DFT results

Within DFT-PBEsol, tetragonal Au₅Ni (P4/mmm) is found to have a volume of 15.9 Å³/atom.

trigonal MgHgZnSe₃ (P3m1) (-3% biaxial strain in the (11-20) plane) was studied in r2SCAN+D4, where its volume equals 25.0 Å³/atom.

cubic Zn₇Rh (Fm3̄m) was studied in DFT (r2SCAN), where its volume equals 13.7 Å³/atom.

tetragonal NaLiTe (P4/nmm) was studied in DFT (r2SCAN), where its volume equals 25.0 Å³/atom. Experiment gives NaLiTe (Pnma) a volume of 25.07 Å³/atom (diffraction).

Within PET-OMat-S+D3(BJ) (machine-learned potential), tetragonal InGa₂AlSb₄ (I4̄) is found to have a volume of 30.3 Å³/atom.

orthorhombic AgIn (Cmcm) was studied in HISS+SOC, where its volume equals 20.9 Å³/atom.

Within SevenNet-l3i5+D3(BJ) (machine-learned potential), triclinic Sb₂SnSe₅ (P1) (-2.4% biaxial strain in the (001) plane) is found to have a volume of 30.3 Å³/atom.

wurtzite BP (P6₃mc) (-1% biaxial strain in the (0001) plane) was studied in DFT-PBEsol, where its volume equals 11.3 Å³/atom. As measured, unstrained BP (F-43m) has a volume of 11.68 Å³/atom (diffraction).

trigonal BaIrRhO₆ (P312) (-0.5% uniaxial strain along [0001]) was studied in DFT (LDA), where its volume equals 14.2 Å³/atom.

orthorhombic WPt₂Co (Cmmm) was studied in DFT (r2SCAN), where its volume equals 14.4 Å³/atom.

Within DFT (r2SCAN), cubic KSrSb (F4̄3m) is found to have a volume of 42.9 Å³/atom.

BeCd3S2Te2 (R3m) was studied in DFT-PBEsol, where its volume equals 26.2 Å³/atom.